Computed values

Compound & Symmetry & System & Method & Remark & ΔH$_{f}$ [eV atom⁻¹] & experiment \\
\hline
Sn$_{2}$S$_{3}$Te & R$\bar{3}$m, no. 166 & - & DFT (PBEsol) & - & -0.33 & - \\
SrHfCO & R3m, no. 160 & - & DFT (PBE) & - & -1.45 & - \\
anticotunnite disodium sulfide & - & - & PBE+D4 & doubtful: it includes the strain energy of another functional's geometry & -1.08 & Na2S (Fm-3m): formation enthalpy -365 kJ/mol (298 K, thermochemical tables) \\
FeCo$_{2}$O$_{4}$ spinel & - & - & rSCAN & doubtful: it includes the strain energy of another functional's geometry & -1.16 & - \\
K$_{2}$Ag$_{2}$TiTe$_{4}$ & P4$_{2}$/mcm, no. 132 & - & SCAN & doubtful: it includes the strain energy of another functional's geometry & -0.78 & - \\
Bi4Sb2STe8 & C2/m & sheet, 1 layer & DFT (r2SCAN) & doubtful: it includes the strain energy of another functional's geometry & -0.22 & - \\
ZnGeBr$_{6}$ & R3, no. 146 & nanosheet, 1 layer & PET-MAD-S 1.6+D3(BJ) (machine-learned potential) & - & -0.84 & - \\
MnFe$_{2}$CoNi$_{2}$ & P2/m, no. 10 & - & DFT (LDA) & doubtful: it includes the strain energy of another functional's geometry & 0.18 & - \\